MoPt3Al2 in P4/mmm by HSE12s (remark: without LO-TO splitting) -> ω_max(Γ) 361 cm⁻¹
ordered TiPdZnIn0.5Al0.5 in No. 115 by PET-OMat-S (machine-learned potential) (remark: without LO-TO splitting) -> ω_max(Γ) 278 cm⁻¹
ordered CdS0.2Se0.6Te0.2 in No. 160 by HSE06 (remark: without LO-TO splitting) -> ω_max(Γ) 276 cm⁻¹
ordered Mg0.5Cd0.5S0.25Te0.75 in No. 25 by HSE06 (remark: without LO-TO splitting) -> ω_max(Γ) 324 cm⁻¹
MgYCu3Ag in R3m by r2SCAN (remark: without LO-TO splitting) -> ω_max(Γ) 251 cm⁻¹
YZrSb2 in No. 166 by PET-OMAD-S (machine-learned potential) (remark: without LO-TO splitting) -> ω_max(Γ) 199 cm⁻¹
Pt2Ni3 in No. 166 by r2SCAN (remark: without LO-TO splitting) -> ω_max(Γ) 272 cm⁻¹
K3H2Cl in No. 164 by SevenNet-0 (machine-learned potential) (remark: without LO-TO splitting) -> ω_max(Γ) 611 cm⁻¹
Cu3Sn in No. 139 by LDA (remark: without LO-TO splitting) -> ω_max(Γ) 230 cm⁻¹
CuF3 in No. 182 by BLYP+D3(BJ) (remark: without LO-TO splitting) -> ω_max(Γ) 479 cm⁻¹
RbScO2 in No. 194, at 4.5 GPa by PET-OMAD-S (machine-learned potential) (remark: without LO-TO splitting) -> ω_max(Γ) 614 cm⁻¹
ordered Hf0.5Zr0.5S2 in No. 10, -3% uniaxial strain along [010], other dimensions held by SevenNet-0+D3(BJ) (machine-learned potential) (remark: without LO-TO splitting) -> ω_max(Γ) 348 cm⁻¹
rutile SnO2, -1% biaxial strain in the (110) plane by r2SCAN (remark: without LO-TO splitting) -> ω_max(Γ) 786 cm⁻¹ [experiment: unstrained SnO2 (rutile, P42/mnm): highest zone-centre phonon = 776 cm⁻¹ (B2g Raman)]
Mg2GeO4 in No. 74 by r2SCAN (remark: without LO-TO splitting) -> ω_max(Γ) 800 cm⁻¹ [experiment: Mg2GeO4 (Fd-3m): highest zone-centre phonon = 777 cm⁻¹ (powder, Raman)]
RhPb2 in No. 140, on the lattice of RhSn2 by PBEsol (remark: without LO-TO splitting) -> ω_max(Γ) 234 cm⁻¹
Ti2MoC in C2/m, on the lattice of Ti2NbC by MACE-MPA-0 (machine-learned potential) (remark: without LO-TO splitting) -> ω_max(Γ) 560 cm⁻¹
KNa2Sb in No. 225 by PBEsol (remark: without LO-TO splitting) -> ω_max(Γ) 146 cm⁻¹
Sc2RuPd in P4/mmm by PBEsol (remark: without LO-TO splitting) -> ω_max(Γ) 325 cm⁻¹
Li3Tl in Fm-3m, at 3 GPa by SOGGA (remark: without LO-TO splitting) -> ω_max(Γ) 393 cm⁻¹
Ca3GeO5 in P-43m, on the lattice of Sr3GeO5 by PBEsol (remark: without LO-TO splitting) -> ω_max(Γ) 673 cm⁻¹
zinc-blende BeS, +1.5% biaxial strain in the (001) plane by PBEsol (remark: without LO-TO splitting) -> ω_max(Γ) 565 cm⁻¹
BeCd3Se4 in I-42m, on the lattice of BeZn3Se4 by PBEsol (remark: without LO-TO splitting) -> ω_max(Γ) 613 cm⁻¹
TiP2O6F2 in No. 164, -0.75% biaxial strain in the (0001) plane by SevenNet-l3i5+D3(BJ) (machine-learned potential) (remark: without LO-TO splitting) -> ω_max(Γ) 1136 cm⁻¹
BaSn2S3 in No. 139 by PET-OMAD-S (machine-learned potential) (remark: without LO-TO splitting) -> ω_max(Γ) 223 cm⁻¹
Ti in No. 191 by LDA (remark: without LO-TO splitting) -> ω_max(Γ) 226 cm⁻¹
InBi2O4Br in No. 123 by LDA (remark: without LO-TO splitting) -> ω_max(Γ) 549 cm⁻¹
SrPb5Te6 in No. 12 by PBEsol (remark: without LO-TO splitting) -> ω_max(Γ) 125 cm⁻¹
Pt3Pd in No. 139, +3% biaxial strain in the (001) plane by PBEsol (remark: without LO-TO splitting) -> ω_max(Γ) 204 cm⁻¹
Ca2HgNSb in No. 123 by PBEsol (remark: without LO-TO splitting) -> ω_max(Γ) 418 cm⁻¹
ScGaZnO4 in No. 160, on the lattice of InGaZnO4 by r2SCAN (remark: without LO-TO splitting) -> ω_max(Γ) 636 cm⁻¹
CsTlK2I4 in No. 10 by HISS (remark: without LO-TO splitting) -> ω_max(Γ) 113 cm⁻¹
Cd3Al3Bi3SeS2 in No. 8, on the lattice of Cd3Ga3Bi3SeS2 by PBEsol (remark: without LO-TO splitting) -> ω_max(Γ) 386 cm⁻¹